{"compound": "CsRb2MgBr5 (100) surface", "space_group": "Immm", "system": "10.5 Å thick", "method": "HSE", "calculated smallest direct gap [eV]": 4.466}
{"compound": "ordered CaAuP0.5Sb0.5 (11-20) surface", "space_group": "P3m1", "system": "6.7 Å thick", "method": "HSE12s", "calculated smallest direct gap [eV]": 1.776}
{"compound": "rhombohedral arsenic", "system": "atomically thin sheet, 2L", "experiment": "bulk As (Cmce): band gap 0.29 eV (quoted from a scanning tunnelling study)", "method": "GW (G0W0 from HSE06)", "calculated smallest direct gap [eV]": 2.814}
{"compound": "LuScS2Br2", "space_group": "Pmm2", "system": "atomically thin sheet, 2L", "method": "HISS", "calculated smallest direct gap [eV]": 3.867, "hole mass (harmonic mean over directions) [m_e]": 0.456}